Crystal; Space group; System; expt.; Functional; Remark; Result
RuMn3S6; R-3; nickel dopant on a manganese site (NiMn) (site 1 of 2), substituted fraction x = 1/9; -; r2SCAN; not the ground state; "density of states N(E) averaged over approximately E_F ± 0.4 eV 0.400 states/eV per atom; spin polarization around the Fermi energy 80.44 %; net μ_spin per cell 30 Bohr magnetons; largest atomic spin magnetic moment 3.848 Bohr magnetons"
CaGa2Al; Pnma; (001) surface, 11.2 Å film; -; HISS; -; calculated VBM–CBM gap 0.0 eV
LaAgCuGe2; I-4m2; -; -; HISS; -; density of states N(E) averaged over approximately E_F ± 0.4 eV 0.209 states/eV per atom
K2NaFeF6; Fm-3m; -; -; optPBE-vdW; -; largest atomic spin magnetic moment 4.145 Bohr magnetons
La12AsPS10; C2/m; -; -; PBEsol; -; cell volume per atom 25 Å^3/atom
Sr2Nb2O7; C2/m; (110) surface, 5.6 Å film; Sr2Nb2O7 (Cmc21): optical gap = 3.87 eV (at an unstated temperature, by diffuse reflectance, on a powder); HSE06; -; calculated direct gap E_g,dir 5.447 eV
Ni6Ge2Si (10-10); P-62m; 16.7 Å thick layer; -; optPBE-vdW; -; density of states N(E) averaged over approximately E_F ± 0.2 eV 0.455 states/eV per atom
TiNbAl6; P4/mmm; -; -; HSE06; -; calculated VBM–CBM gap 0.0 eV
Ru4CuAl5 (110); P4/mmm; 8.5 Å thick layer; -; r2SCAN; -; surface energy σ 2.2 J/m^2
Na2PtI6; R-3; -; -; PET-OMat-S+D3(BJ) (machine-learned potential); -; "C44 10.77 GPa; VRH Poisson's ratio 0.290"
PbRuO3; P21/m; -; -; SCAN+rVV10; -; formation energy from the elements -1.2 eV/atom
Ni2AsSe2; P63/mmc; two-dimensional crystal, 1L; -; r2SCAN+D3(BJ); -; density of states N(E) averaged over approximately E_F ± 0.2 eV 0.450 states/eV per atom
SnGeSi10; P3m1; neutral germanium on the silicon site (GeSi) (site 5 of 10), 48-site supercell; -; HISS; -; "calculated width of the largest electronic gap close to E_F 0.656 eV; calculated E_gap (HOMO-LUMO) 0.656 eV"
Sc5CN4 (001); I4/m; 6.7 Å thick layer; -; r2SCAN; -; "mean nearest-neighbor separation 2.211 angstrom; film thickness t from the outermost nuclear positions 4.509 angstrom; minimum atomic pair distance r_min 2.198 angstrom"
YZrGe; I4/mmm; aluminum dopant on a germanium site (AlGe), substituted fraction x = 1/10; -; HSE06; -; density of states N(E) averaged over approximately E_F ± 0.4 eV 0.858 states/eV per atom
Ge8SSe7; Pm; Br substituting for Se (site 3 of 5), 1 in 14; -; r2SCAN+rVV10; -; "lattice constant a 4.493 angstrom; b-axis lattice constant 7.517 angstrom; cell length c 10.98 angstrom; mean dopant–neighbour distance over the 3 closest atoms 2.901 angstrom; lattice volume change on a per-atom basis -0.749 %"